Benchmark for NiNb3S6 (P6322)

Band gap. Calculations give 0.00 eV with r²SCAN+rVV10, 0.00 eV with r2SCAN, 0.00 eV with PBE and 0.00 eV with HSE06. In the lab it is 0 eV (metallic, no gap).

Lattice constant c. Calculations give 11.97 Å with r2SCAN. In the lab it is 11.897 Å (powder X-ray diffraction).